## InGaAlP$_3$ (space group No. 156), with the lattice vectors of InGaAlAs$_3$
PBEsol results
bulk modulus K: 45 GPa

## trigonal Te (space group No. 152)
PBE results
bulk modulus K: 22 GPa
expt.: bulk modulus = 23 GPa (measurement temperature between 1 and 300 K)

## In$_2$GaSb$_3$ (space group No. 44)
PET-MAD-S 1.6 (machine-learned potential) results
bulk modulus K: 44 GPa

## GaP
PBEsol results
bulk modulus K: 85 GPa
expt.: bulk modulus = 88.8 GPa (single crystal, 300 K, from single-crystal elastic constants)

## Cs$_2$Ag$_2$TiTe$_4$ (space group No. 132)
PBEsol results
bulk modulus K: 22 GPa

## Hg7S5Se2 (space group R3m)
Stillinger-Weber (force field) results
bulk modulus K: 63 GPa

## InGaSeTe (space group P-6m2)
MACE-MPA-0+D3(BJ) (machine-learned potential) results
bulk modulus K: 28 GPa

## antifluorite Mg$_2$Sn
r2SCAN results
bulk modulus K: 46 GPa
expt.: bulk modulus = 41 GPa

## InBPAs (space group No. 25)
PBEsol results
bulk modulus K: 90 GPa

## cubic TiS$_2$ (space group No. 227)
PET-MAD-S 1.6 (machine-learned potential) results
bulk modulus K: 52 GPa
expt.: TiS2 (P-3m1): bulk modulus = 45.9 GPa (by x-ray diffraction under pressure)

## TaVN$_2$ (space group No. 25)
PBEsol results
bulk modulus K: 348 GPa

## PdMnSi (space group No. 189)
PET-OMat-S (machine-learned potential) results
bulk modulus K: 141 GPa

## Ba$_3$HfSn$_2$O$_9$ (space group No. 65)
MACE-MPA-0 (machine-learned potential) results
bulk modulus K: 139 GPa

## InGaAlN3 (space group P3m1)
PET-OMAD-S+D3(BJ) (machine-learned potential) results
bulk modulus K: 170 GPa

## wurtzite HgTe (space group P63mc), on the lattice of CdTe
PBEsol results
bulk modulus K: 44 GPa
expt.: unstrained HgTe (cubic ZnS type, F-43m): bulk modulus = 44 GPa (mean cation polyhedral modulus, equals crystal's by symmetry)

## Ag4PdNiSn2 (space group P-4m2)
PET-OMat-S (machine-learned potential) results
remark: doubtful: it relaxed to a cell whose proportions differ from the given one's by over 8%
bulk modulus K: 89 GPa

## Ag$_2$ZnSnS$_4$ (space group No. 121)
r2SCAN results
bulk modulus K: 62 GPa

## ordered RuGe$_{0.25}$Si$_{0.75}$ (space group No. 4)
SevenNet-l3i5 (machine-learned potential) results
bulk modulus K: 145 GPa

## Co$_3$Cu$_4$Ga (space group No. 156)
SevenNet-0 (machine-learned potential) results
bulk modulus K: 140 GPa

## Ga$_3$P$_2$As (space group No. 156), with the lattice vectors of In$_3$P$_2$As
PET-OMAD-S (machine-learned potential) results
bulk modulus K: 23 GPa

## VNiSi (space group No. 189)
PET-OMat-S (machine-learned potential) results
remark: not the ground state
bulk modulus K: 187 GPa

## CdTe
PBE results
bulk modulus K: 35 GPa
expt.: bulk modulus = 43.7 GPa

## Ga$_2$AlPAs$_2$ (space group No. 44)
PET-OMat-S+D3(BJ) (machine-learned potential) results
bulk modulus K: 73 GPa

## BaHf$_2$W$_2$S$_6$ (space group No. 123)
PET-OMAD-S (machine-learned potential) results
bulk modulus K: 100 GPa

## BaTi2HfO6 (space group P4/mmm)
PET-OMat-S (machine-learned potential) results
bulk modulus K: 166 GPa

## NbMo3N4 (space group P-3m1)
PET-MAD-S 1.6 (machine-learned potential) results
bulk modulus K: 297 GPa

## Zr$_3$GeO$_8$ (space group No. 65)
PBEsol results
bulk modulus K: 212 GPa

## Pd (space group Fm-3m)
EAM (force field) results
bulk modulus K: 195 GPa
expt.: bulk modulus = 189 GPa (isothermal)

## VMoN$_2$ (space group No. 166)
PET-OMAD-S (machine-learned potential) results
bulk modulus K: 320 GPa

## W$_3$Ag (space group No. 10)
EAM (force field) results
bulk modulus K: 249 GPa

## NiAg$_2$ (space group No. 71)
PET-OMat-S (machine-learned potential) results
bulk modulus K: 114 GPa

## ordered Ta$_{0.25}$Nb$_{0.75}$As$_{0.5}$P$_{0.5}$ (space group No. 8)
MACE-MPA-0 (machine-learned potential) results
bulk modulus K: 197 GPa